Within MACE-MPA-0 (machine-learned potential), VCoSi [F-43m, No. 216] is found to have a Voigt–Reuss–Hill shear modulus of 73.24 GPa, a polycrystalline Young's modulus (Hill) of 195.1 GPa, an elastic tensor component C11 of 286.5 GPa, an elastic tensor component C12 of 146.4 GPa, an elastic tensor component C44 of 75.47 GPa and a VRH Poisson's ratio of 0.332.
InGaO3 [R32, No. 155] was studied in MACE-MPA-0 (machine-learned potential), where its Voigt–Reuss–Hill shear modulus equals 71.91 GPa, its polycrystalline Young's modulus (Hill) equals 189.5 GPa, its elastic tensor component C11 equals 293.0 GPa, its elastic tensor component C12 equals 147.7 GPa, its elastic tensor component C13 equals 109.0 GPa and its elastic tensor component C33 equals 254.1 GPa.
ordered HgTe0.75Se0.25 [P-43m, No. 215] was studied in Stillinger-Weber (force field), where its Voigt–Reuss–Hill shear modulus equals 15.23 GPa, its polycrystalline Young's modulus (Hill) equals 41.01 GPa, its highest Gamma-point phonon wavenumber of the calculated cell equals 198.0 cm⁻¹, its E_mix (ref. HgSe and HgTe, both F-43m) equals 5.745 meV/atom, its VRH Poisson's ratio equals 0.346 and its v_L (polycrystal) equals 2.820 km/s.
ordered Hf0.5Ti0.5Ge0.5Si1.5 [C2, No. 5] was studied in PET-OMat-S (machine-learned potential), where its Voigt–Reuss–Hill shear modulus equals 87.55 GPa and its polycrystalline Young's modulus (Hill) equals 213.5 GPa.
Within DFT (PBE), ordered Sc0.5In0.5N [P3m1, No. 156] is found to have a Voigt–Reuss–Hill shear modulus of 48.21 GPa, a polycrystalline Young's modulus (Hill) of 128.7 GPa, an elastic tensor component C11 of 212.2 GPa, an elastic tensor component C12 of 110.2 GPa and an elastic tensor component C13 of 94.12 GPa.
Within MEAM (force field), MnFe2Co [P4mm, No. 99] is found to have a Voigt–Reuss–Hill shear modulus of 64.42 GPa, a polycrystalline Young's modulus (Hill) of 172.4 GPa, an elastic tensor component C11 of 207.4 GPa, an elastic tensor component C12 of 167.5 GPa, an elastic tensor component C13 of 152.3 GPa and an elastic tensor component C33 of 241.3 GPa.
ordered Zr1.5Ti0.5N [Amm2, No. 38] was studied in PET-OMat-S (machine-learned potential), where its Voigt–Reuss–Hill shear modulus equals 105.5 GPa and its polycrystalline Young's modulus (Hill) equals 263.1 GPa.
Within MACE-MPA-0 (machine-learned potential), ordered In0.25Al0.75As0.75Sb0.25 [Cm, No. 8] is found to have a Voigt–Reuss–Hill shear modulus of 27.59 GPa, a polycrystalline Young's modulus (Hill) of 72.15 GPa, a highest Gamma-point phonon wavenumber of the calculated cell of 333.4 cm⁻¹, a VRH Poisson's ratio of 0.308, a Vickers hardness (empirical model) of 4.166 GPa and a v_L (polycrystal) of 4.810 km/s.
Cu3TaSeS3 [R3m] was studied in PET-OMat-S (machine-learned potential), where its Voigt–Reuss–Hill shear modulus equals 23.52 GPa, its polycrystalline Young's modulus (Hill) equals 58.35 GPa, its highest Gamma-point phonon wavenumber of the calculated cell equals 404.6 cm⁻¹, its E_mix (ref. Cu3TaS4 and Cu3TaSe4, both P-43m) equals -2.341 meV/atom, its VRH Poisson's ratio equals 0.240 and its v_L (polycrystal) equals 3.620 km/s.
SnGeSi10 [Pm, No. 6] was studied in DFT (PBEsol), where its Voigt–Reuss–Hill shear modulus equals 55.04 GPa, its polycrystalline Young's modulus (Hill) equals 135.9 GPa, its highest Gamma-point phonon wavenumber of the calculated cell equals 498.6 cm⁻¹, its E_mix (ref. GeSi5 and SnSi5, both P2/m) equals -0.033 meV/atom, its VRH Poisson's ratio equals 0.234 and its Vickers hardness (empirical model) equals 8.311 GPa.
ordered Zr0.5Ti0.5SiN2O [P1, No. 1] was studied in MACE-MPA-0+D3(BJ) (machine-learned potential), where its Voigt–Reuss–Hill shear modulus equals 44.10 GPa, its polycrystalline Young's modulus (Hill) equals 114.4 GPa, its highest Gamma-point phonon wavenumber of the calculated cell equals 900.9 cm⁻¹, its VRH Poisson's ratio equals 0.297, its v_L (polycrystal) equals 6.807 km/s and its polycrystalline transverse sound velocity equals 3.660 km/s.
Within PET-OMAD-S (machine-learned potential), Sc3Ta3Ga2N2 [Amm2, No. 38] is found to have a Voigt–Reuss–Hill shear modulus of 76.28 GPa, a polycrystalline Young's modulus (Hill) of 194.6 GPa, a highest Gamma-point phonon wavenumber of the calculated cell of 548.4 cm⁻¹, a VRH Poisson's ratio of 0.275, a v_L (polycrystal) of 5.138 km/s and a polycrystalline transverse sound velocity of 2.861 km/s.
Ba2PtAuAs2 [P-6m2, No. 187] was studied in SevenNet-0 (machine-learned potential), where its Voigt–Reuss–Hill shear modulus equals 19.23 GPa, its polycrystalline Young's modulus (Hill) equals 51.86 GPa, its elastic tensor component C11 equals 99.79 GPa, its elastic tensor component C12 equals 62.33 GPa, its elastic tensor component C13 equals 36.18 GPa and its elastic tensor component C33 equals 67.06 GPa.
Within DFT (PBE), Ca4SnPbO8 [P2/m, No. 10] is found to have a Voigt–Reuss–Hill shear modulus of 56.63 GPa, a polycrystalline Young's modulus (Hill) of 145.0 GPa, a highest Gamma-point phonon wavenumber of the calculated cell of 564.5 cm⁻¹, an E_mix (ref. Ca2PbO4 and Ca2SnO4, both Pbam) of 3.427 meV/atom, a VRH Poisson's ratio of 0.280 and a v_L (polycrystal) of 5.934 km/s.
Within EAM (force field), FeNi4 [C2/m, No. 12] is found to have a Voigt–Reuss–Hill shear modulus of 102.0 GPa and a polycrystalline Young's modulus (Hill) of 262.4 GPa.
ordered LiTa0.5Nb0.5N2 [C2/m, No. 12] was studied in DFT (LDA), where its Voigt–Reuss–Hill shear modulus equals 107.1 GPa, its polycrystalline Young's modulus (Hill) equals 261.6 GPa, its VRH Poisson's ratio equals 0.222, its v_L (polycrystal) equals 6.469 km/s and its polycrystalline transverse sound velocity equals 3.869 km/s.
Within PET-OMat-S (machine-learned potential), ordered Sc1.5In1.5YN4 [Pm, No. 6] is found to have a Voigt–Reuss–Hill shear modulus of 104.2 GPa, a polycrystalline Young's modulus (Hill) of 257.7 GPa, a highest Gamma-point phonon wavenumber of the calculated cell of 595.5 cm⁻¹, an E_mix (ref. Sc3YN4 and In3YN4, both P21/m) of 35.50 meV/atom, a VRH Poisson's ratio of 0.236 and a v_L (polycrystal) of 6.991 km/s.
Ti2PdAu [Pmm2, No. 25] was studied in MACE-MPA-0 (machine-learned potential), where its Voigt–Reuss–Hill shear modulus equals 33.35 GPa and its polycrystalline Young's modulus (Hill) equals 93.16 GPa.
InP was studied in PET-MAD-S 1.6+D3(BJ) (machine-learned potential), where its Voigt–Reuss–Hill shear modulus equals 29.64 GPa, its polycrystalline Young's modulus (Hill) equals 77.42 GPa, its elastic tensor component C11 equals 90.76 GPa, its elastic tensor component C12 equals 54.38 GPa, its elastic tensor component C44 equals 41.11 GPa and its VRH Poisson's ratio equals 0.306. When it is measured, the shear modulus is 36.5 GPa (zincblende, isotropic polycrystal average), the Young's modulus is 86 GPa, the C11 is 102.2 GPa (zinc blende, 300 K), the C12 is 57.6 GPa (single crystal, 298 K), the C44 is 46 GPa (cubic ZnS structure) and the Poisson's ratio is 0.292 (isotropic average of measured elastic constants).
Within SevenNet-l3i5 (machine-learned potential), FeCoSi4 [R-3m, No. 166] is found to have a Voigt–Reuss–Hill shear modulus of 18.05 GPa, a polycrystalline Young's modulus (Hill) of 52.36 GPa, an elastic tensor component C11 of 203.6 GPa, an elastic tensor component C12 of 162.7 GPa, an elastic tensor component C13 of 153.2 GPa and an elastic tensor component C33 of 227.4 GPa.
CaMg7Si4 [P-43m, No. 215] was studied in MACE-MPA-0+D3(BJ) (machine-learned potential), where its Voigt–Reuss–Hill shear modulus equals 33.21 GPa, its polycrystalline Young's modulus (Hill) equals 83.27 GPa, its highest Gamma-point phonon wavenumber of the calculated cell equals 320.5 cm⁻¹, its E_mix (ref. Mg2Si and Ca2Si, both Fm-3m) equals 7.759 meV/atom, its VRH Poisson's ratio equals 0.254 and its v_L (polycrystal) equals 6.927 km/s.
Ga3Al2As3Sb2 [I-4m2] was studied in DFT (PBE), where its Voigt–Reuss–Hill shear modulus equals 34.55 GPa, its polycrystalline Young's modulus (Hill) equals 85.77 GPa, its elastic tensor component C11 equals 107.6 GPa, its elastic tensor component C12 equals 19.21 GPa and its elastic tensor component C13 equals 38.92 GPa.
Within EAM (force field), CoAg2Cu [C2/m, No. 12] is found to have a Voigt–Reuss–Hill shear modulus of 42.75 GPa, a polycrystalline Young's modulus (Hill) of 116.1 GPa, a VRH Poisson's ratio of 0.358, a v_L (polycrystal) of 4.479 km/s, a polycrystalline transverse sound velocity of 2.108 km/s and a θ_D from the mean sound velocity of 289.0 K.
PdNi [Pmmn] was studied in EAM (force field), where its Voigt–Reuss–Hill shear modulus equals 43.74 GPa, its polycrystalline Young's modulus (Hill) equals 120.1 GPa, its VRH Poisson's ratio equals 0.373, its v_L (polycrystal) equals 4.551 km/s, its polycrystalline transverse sound velocity equals 2.048 km/s and its θ_D from the mean sound velocity equals 291.4 K.